DFT-r2SCAN gives a sheet of BiSbSeTe2 an E_vac − E_CBM of 4.42 eV. PET-OMat-S (machine-learned potential) gives a magnesium substitutional on zinc (site 2 of 3) in Cd2S5Zn3 in Cm, #8 (substitution level 1/9) an energy of substitution of -1.26 eV. r2SCAN+D3(BJ) predicts that a (0001)-cut slab of potassium metal (thickness t ≈ 8 Å) has a near-Fermi-level density of states (DOS, window half-width ≈ 0.2 eV) of 0.728 states/eV per atom. rVV10 predicts that herzenbergite (tin(II) sulfide) has a theoretical E_g^dir of 1.060 eV. Experiment gives it a smallest direct gap of 1.3 eV (alpha-SnS, orthorhombic Pnma, single crystal, 300 K, spectroscopic ellipsometry). DFT-PBE predicts that the neutral boron interstitial in BaCsSb4 in Pm, #6 (36-atom simulation cell) has a maximum host-atom displacement Δr_max of 0.957 Å. PET-OMAD-S+D3(BJ) (machine-learned potential) predicts that a sheet of InGaSe2 in R3m (1 layer) has a cleaving energy of 0.49 J/m^2. rVV10 gives Ga4SSeTe2 in Cm, #8 a m_e* of 0.12 m0. DFT-r2SCAN gives a (010) slab of As2CrV in Pmc21, #26 (slab thickness = 18.5 Å) a work function of 3.41 eV. PET-OMat-S (machine-learned potential) gives Hf2N8Sn3Zr in C2/m, #12 a Hill shear modulus of 94.93 GPa, a VRH-averaged elastic modulus E of 240.8 GPa, a highest phonon frequency at q = 0 for the cell used in the calculation of 713.1 cm⁻¹, a mixing energy relative to Hf3Sn3N8 and Zr3Sn3N8 in the R-3m structure of 0.482 meV atom⁻¹, a Poisson's ratio (Voigt–Reuss–Hill average) of 0.268 and an aggregate compressional wave velocity V_P of 6.121 km s⁻¹. WC predicts that hcp yttrium in P63/mmc, #194 has a near-Fermi-level density of states (DOS, window half-width ≈ 0.2 eV) of 1.947 states/eV per atom. DFT-PBEsol gives a (100) slab of AsNbPTa in Imm2, #44 (slab thickness = 8.4 Å) a work function of 4.77 eV. DFT-r2SCAN predicts that Ba4Cl3I5 in Pm, #6 has a static dielectric constant ε_0 of 9.1. DFT-PBEsol predicts that a (11-20) slab of Ga4InSb5 in R3m, #160 (slab thickness = 8.8 Å) has a VBM depth below vacuum of 4.55 eV. DFT-PBE gives a neutral platinum-on-rhodium antisite defect in PtRh in P4/mmm, #123 (32-atom simulation cell) a mean outward relaxation of the nearest neighbours around the defect of 0.017 Å and a maximum host-atom displacement Δr_max of 0.021 Å. DFT-PBEsol predicts that TaNbW2Si8 in P-1 has a near-Fermi-level density of states (DOS, window half-width ≈ 0.4 eV) of 0.249 states/eV per atom, a Hill shear modulus of 170.2 GPa, a VRH-averaged elastic modulus E of 401.4 GPa, a highest phonon frequency at q = 0 for the cell used in the calculation of 402.8 cm⁻¹, a mixing energy relative to TaWSi4 and NbWSi4 in the C2/m structure of -0.240 meV atom⁻¹ and a Poisson's ratio (Voigt–Reuss–Hill average) of 0.179. PET-MAD-S 1.6 (machine-learned potential) gives ClCu2N2Sc in P-6m2, #187 (remark: without LO-TO splitting) a top zone-centre optical mode of 410 cm⁻¹.